Computed values

Q: What does RPBE give for GdAlO3 perovskite [Pnma]?
A: The compression modulus is 171 GPa.
Experimentally, it has a bulk modulus of 191 GPa (orthorhombic perovskite, single crystal, single-crystal XRD).

Q: What does DFT-PBEsol give for Ce₁₅B₈N₂₅ [No. 167]?
A: The enthalpy of formation is -1.5 eV atom⁻¹.

Task: estimate the DFT-r2SCAN result for rock-salt PbSe [Fm-3m].
Answer: isotropic shear modulus 29.6 GPa, isotropic modulus of elasticity E 74.5 GPa, ν (polycrystalline) 0.260, stiffness matrix element C11 128 GPa, stiffness matrix element C12 13.4 GPa and stiffness matrix element C13 13.4 GPa
As measured, it has a shear modulus of 25.3 GPa (300 K, ultrasonic pulse-echo), a Young's modulus of 64.3 GPa (polycrystal, PECS sintered, resonant ultrasound spectroscopy), a Poisson's ratio of 0.28, a C11 of 124 GPa (300 K) and a C12 of 19.7 GPa (rock salt, 77.4 K).

Task: estimate the r²SCAN0 result for rock-salt ThC.
Answer: cell length a 5.376 Å
In experiments on it, a = 5.34 Å (fcc).

Task: estimate the MS2 result for B19 MoPt.
Answer: atomic volume 15 Å^3/atom

Q: What does HSE06+D3 give for sphalerite ZnTe?
A: The isotropic shear modulus is 25.0 GPa, the isotropic modulus of elasticity E is 65.1 GPa, the ν (polycrystalline) is 0.300, the stiffness matrix element C11 is 75.3 GPa, the stiffness matrix element C12 is 43.7 GPa and the stiffness matrix element C13 is 43.7 GPa.
Experimentally, it has a shear modulus of 23.4 GPa, a Young's modulus of 61.3 GPa (bulk sample, nanoindentation), a Poisson's ratio of 0.3, a C11 of 71.3 GPa (cubic) and a C12 of 40.9 GPa (cubic).

Q: What does DFT-HSE06 give for rhombohedral BiI₃?
A: The enthalpy of formation is -0.5 eV atom⁻¹.
Experimentally, it has a formation enthalpy of -150 kJ/mol (at 298 K).

Q: What does DFT-PBE give for brucite (Mg(OH)₂)?
A: The atomic volume is 9 Å^3/atom.
Experiment gives it a volume of 8.15 Å³/atom (diffraction).

Task: estimate the DFT-PBEsol result for tetragonal CsO₂.
Answer: magnetic moment per atom 0.3 μ_B/atom

Task: estimate the DFT-r2SCAN result for NaI [Fm-3m].
Answer: calculated VBM–CBM gap 4.4 eV
In experiments on it, the band gap is 5.9 eV (300 K, Tl-activated scintillator).

Q: What does optB88-vdW give for Be2C [Fm-3m]?
A: The isotropic shear modulus is 232 GPa, the isotropic modulus of elasticity E is 505 GPa, the ν (polycrystalline) is 0.0872, the stiffness matrix element C11 is 580 GPa, the stiffness matrix element C12 is 15.8 GPa and the stiffness matrix element C13 is 15.8 GPa.
Experiment gives it a Young's modulus of 314.4 GPa (CaF2 type) and a Poisson's ratio of 0.1.

Q: What does r²SCAN+U+rVV10 give for orthorhombic CuGeO₃ [No. 51] (remark: in its own antiferromagnetic order)?
A: The magnetic moment per atom is 0.0 μ_B/atom.